trigonal HfSSe (P3m1) (under 0.5 GPa) was studied in PBE+D3(BJ), where its volume equals 22.5 Å³ per atom.

Within GGA-PBE, a sheet of MoSSe (+0.75% uniaxial strain in its plane, at right angles to a shortest lattice vector) is found to have an energy relative to the unstrained cell of 0.564 meV/atom and a uniaxial stress, positive in tension of 0.836 N/m.

Within CHGNet 0.3.0 (machine-learned potential), Co2FeAl (Fm-3m) (+0.5% uniaxial strain along [001]) is found to have an energy relative to the unstrained cell of 0.046 meV/atom and a uniaxial stress, positive in tension of 0.237 GPa.

trigonal Bi3Te2Se (P3m1) ((0001) in-plane biaxial strain of -2.4%) was studied in PBE+D3(BJ), where its strain normal to the (0001) plane equals 2.773 %.

Within SevenNet-0 (machine-learned potential), orthorhombic NaLaSn2O6 (Imm2) is found to have a formation energy of -2.14 eV per atom.

Within SevenNet-0 (machine-learned potential), orthorhombic BaPbTi2O6 (Pmm2) (+2% strain along the [001] axis, no transverse cell relaxation) (remark: doubtful: it relaxed to a cell whose proportions differ from the given one's by over 8%) is found to have an energy relative to the unstrained cell of 0.368 meV/atom and a uniaxial stress, positive in tension of 0.412 GPa.

Within HSE03, a sheet of Bi5SbS9 is found to have a calculated band gap of 1.29 eV.

trigonal CoPt3Cu2 (P3m1) ((11-20) in-plane biaxial strain of -1.5%) was studied in GGA-PBEsol, where its strain normal to the (11-20) plane equals 1.289 %.

monoclinic LiNbO3 (P21/c) (-2.25% uniaxial deformation along [100]) was studied in GGA-PBEsol, where its volume equals 11.8 Å³ per atom. Experimentally, unstrained LiNbO3 (R3c) has a volume of 10.61 Å³/atom (293 K, diffraction).

Within DFT-LDA, trigonal Ge2VSbTe5 (P3m1) (-0.5% uniaxial deformation along [11-20]) is found to have a density of states within about 0.2 eV of the Fermi level of 0.449 states/eV per atom, a spin polarisation near the Fermi level of 91.38 % and a largest spin moment on one atom of 2.605 μB.

Within GW (G0W0@PBE), cubic SrSnO3 is found to have a calculated band gap of 2.99 eV. When SrSnO3 (Pnma) is measured, the band gap is 4.0 eV (approximate value).

Within GGA-PBEsol, monoclinic GeSiO4 (C2) ((001)-plane biaxial strain: +2.4%, cell clamped out of plane) (remark: doubtful) is found to have a hole mass (harmonic mean over directions) of 3.550 m_e.